Simulation summary

At the DFT-LDA level, AuPt2CoGe2 (space group No. 187) shows a volume per atom of 14.3 Å3/atom. At the rev-vdW-DF2 level, W3MoSe4Te4 (space group No. 8) (remark: doubtful) shows a m_e* of 0.53 m0. At the DFT (r2SCAN) level, Mg4Hg2STe5 (space group P3m1) (at 3 GPa) shows a ΔV/V of -5.062 %. According to PET-OMAD-S (machine-learned potential), Tl2PdF3Br (space group No. 38) has a volume per atom of 21.9 Å3/atom. According to DFT (PBEsol), alpha-Li3N (under biaxial strain of +1.2% in the (0001) plane) has a volume per atom of 11.1 Å3/atom. Measurements on unstrained Li3N (P6/mmm) find a volume of 11.36 Å³/atom (diffraction). At the hybrid DFT (HSE06) level, Si3Ge5 (space group No. 160) shows a calculated lowest direct band-gap energy E_dir of 1.266 eV. At the GW (G₀W₀@PBE) level, Ru2GeSi (space group No. 4) (remark: doubtful) shows a calculated E_g of 0.29 eV. In the lab, RuSi0.5Ge0.5 (alloy, P213) shows a band gap of 0.2 eV (electrical transport). According to DFT (r2SCAN), Pb4CdS2Se3 (space group No. 166) has a hole effective mass (harmonic mean over directions) of 0.227 m0, a VRH shear modulus G of 24.15 GPa, a polycrystalline Young's modulus (Hill) of 63.53 GPa, an elastic constant C11 of 85.82 GPa and an elastic constant C12 of 43.16 GPa. At the r2SCAN+D3(BJ) level, Xe (space group P63/mmc) (-3.6% biaxial strain in the (0001) plane, other dimensions held) shows a calculated E_g of 6.93 eV. Measurements on unstrained Xe (solid, Fm-3m) find a band gap of 9.32 eV (4.2 K, exciton absorption series limit). At the r2SCAN+D3(BJ) level, cubic CsPbCl3 (space group No. 221) shows a calculated lowest direct band-gap energy E_dir of 2.395 eV. According to vdW-DF, HfCdMg2 (space group No. 123) (using the TiCdMg2 cell parameters) has a D(E) averaged from about 0.2 eV below to about 0.2 eV above E_F of 0.765 states/eV per atom and a Fermi velocity averaged over the Fermi surface of 4.043 10⁵ m/s. According to PET-MAD-S 1.6 (machine-learned potential), SrCaIrRh3 (space group No. 160) has an incompressibility of 128 GPa. According to DFT-LDA, C3H7PO2 (space group No. 2) (pressure: 3 GPa) has a hole effective mass (harmonic mean over directions) of 1.706 m0. At the DFT (r2SCAN) level, AgSnSb (space group F-43m) shows a density of 7.338 g cm⁻³, a mean nearest-neighbour distance of 2.947 Å, a cell length a of 6.806 Å and an Ag-site bond length averaged over the 8 nearest neighbours of 2.947 Å. According to DFT-LDA, TaZr3Co4 (space group No. 47) (remark: doubtful: it includes the strain energy of another functional's geometry) has a formation energy of -0.29 eV atom⁻¹. According to DFT (r2SCAN), Ru3Ir2Cu2 (space group R-3m) has a volume per atom of 13.3 Å3/atom. According to rev-vdW-DF2, SrGe2P2 (space group No. 166) has a cell length a of 3.903 Å, a unit-cell edge length c of 25.31 Å, a density of 4.399 g cm⁻³ and a mean nearest-neighbour distance of 2.636 Å. According to DFT (r2SCAN), Nb6MnMg (space group No. 200) has a cell length a of 5.158 Å, a density of 7.705 g cm⁻³, a mean nearest-neighbour distance of 2.579 Å, a minimum first-shell distance around Mn of 2.861 Å and a maximum first-shell bond length around manganese of 2.861 Å. According to PET-MAD-S 1.6 (machine-learned potential), K6Na6BiP3 (space group No. 8) (remark: without LO-TO splitting) has a maximum zone-center phonon frequency (no LO-TO splitting) of 209 cm⁻¹. At the DFT (PBEsol) level, OsTlBr6 (space group No. 166) shows a magnetic moment per atom of 0.00 Bohr magnetons per atom. At the PBEsol+DMFT level, Mn4GaC2As (space group No. 187) shows a calculated E_g of 0.00 eV. At the DFT (r2SCAN) level, PbCdSe2 (space group No. 156) (pressure: 6 GPa) (remark: doubtful) shows a m_e* of 0.77 m0. According to GW (G₀W₀@r2SCAN), C5H5Br2N (space group No. 29) (pressure: 1.5 GPa) has a calculated lowest direct band-gap energy E_dir of 4.952 eV. At the rev-vdW-DF2 level, HfZrTiS3Se3 (space group No. 8) shows a volume per atom of 22.5 Å3/atom.